Computed values

Zn2SnGeAs4 (space group I-4), In substituting for Sn, 1 in 5 by DFT (r2SCAN) → cell parameter a 5.761 Å, cell length c 11.49 Å, mean dopant-site bond length (CN = 4) 2.612 Å, per-atom volume change ΔV/V0 -0.182 %
AlGa4P3As2 (space group #8), Al_As^× center (next to 2 Al and 2 Ga), 30 atoms/cell by DFT-PBEsol (remark: doubtful) → total magnetization of the cell 0.297 Bohr magnetons, largest atomic spin magnetic moment 0.040 Bohr magnetons
Mg2WRh3 intermetallic (space group #123), O_i^× center, 24 atoms/cell by DFT (r2SCAN) → max. displacement of host atoms 0.386 Å
V4MoPt5 (space group P4/mmm), (110) surface, 7.6 Å film by DFT-PBEsol → surface energy σ 2.97 J m-2
Sr5InGe2 (strontium indium germanide) (space group #69) by DFT (r2SCAN) → density of states N(E) averaged over approximately EF ± 0.4 eV 0.712 states/eV per atom
Co2Pd2Ni intermetallic (space group #160), (11-20) surface plane, film 6.5 angstroms in thickness by HSE12s (remark: doubtful: the run may have ended in a false, metastable or unconverged electronic or spin state) → E_vac − EF 4.29 eV
Ga6N5Sb (space group Pm), neutral N vacancy (site 3 of 5), 24-atom cell by DFT (r2SCAN) → average outward displacement of the defect's nearest neighbors -0.053 Å, max. displacement of host atoms 0.339 Å
Li3H3N2 (space group #6) by hybrid DFT (HSE06) → calculated widest gap in the density of states around EF 3.366 eV, calculated HOMO-LUMO gap 3.366 eV
Ca4Ir intermetallic (space group #221), Au_Ir center, 1/8 substitution by DFT (r2SCAN) → substitution energy E_sub -1.00 eV
CoScBN (space group #129), In_Sc center, 1/8 substitution by r²SCAN+SOC → density of states N(E) averaged over approximately EF ± 0.4 eV 0.300 states/eV per atom
LuBiO4 (lutetium bismuth oxide) (space group #14), (001) surface plane, film 7.6 angstroms in thickness by SevenNet-0 (machine-learned potential) → surface energy σ 0.91 J m-2
FePd7 intermetallic (space group #225) by DFT (LDA) → density of states N(E) averaged over approximately EF ± 0.4 eV 1.255 states/eV per atom, spin polarisation of the electronic states near the Fermi level -27.05 %, largest atomic spin magnetic moment 3.299 Bohr magnetons
Ga2In3AsSb4(010) (space group #8), film 8.9 angstroms in thickness by DFT (r2SCAN) → surface energy σ 0.49 J m-2
tungstenite (tungsten disulfide) (space group #194) by rev-vdW-DF2 → average volume per atom 18.0 A^3/atom [measured: volume = 17.68 Å³/atom (diffraction)]
SrCaAg2 intermetallic, (110) film, around 11 angstroms thick, outermost calcium swapped out for yttrium by hybrid DFT (HSE06) → calculated energy band gap 0.00 eV
InAsP2Se6 (space group #4) by MACE-MPA-0 (machine-learned potential) (remark: doubtful: it relaxed to a cell whose proportions differ from the given one's by over 8%) → bulk modulus K 7 GPa
T′-La2CuO4 (space group I4/mmm), Si substituting for O (6-fold site), 1 in 20 by DFT (r2SCAN) (remark: doubtful: the cell's symmetry or starting geometry may have kept it from a lower structure) → density of states N(E) averaged over approximately EF ± 0.4 eV 0.161 states/eV per atom
CuSiAsS (space group #160) by DFT-PBEsol → average volume per atom 18.7 A^3/atom
SrLaPt2P2 (space group P-3m1) by MACE-MPA-0 (machine-learned potential) → ΔHf -1.27 eV atom⁻¹
Ta2Fe3Ga intermetallic (space group #194), (10-10) surface plane, film 8.3 angstroms in thickness by hybrid DFT (HSE06) → density of states N(E) averaged over approximately EF ± 0.2 eV 0.459 states/eV per atom, spin polarisation of the electronic states near the Fermi level 11.01 %, largest atomic spin magnetic moment 3.238 Bohr magnetons
HfZr2TaN4 (space group P3m1), neutral Zr vacancy (site 1 of 2), 32-atom cell, from the pure elements by hybrid DFT (HSE06) (remark: doubtful: it includes the strain energy of another functional's geometry) → energy of formation 2.72 eV
Ca2In2S5 (calcium indium sulfide) (space group #164), sheet, 1 layer thick by rVV10 → electron affinity χ 5.03 eV
stannite ZnCu2SiTe4 (space group #121), Ag_Si center, 1/5 substitution by DFT-PBEsol → substitution energy E_sub 0.61 eV
Ta (space group Im-3m), Y substituting for Ta, 1 in 32 by PET-OMat-S (machine-learned potential) → substitution energy E_sub 1.91 eV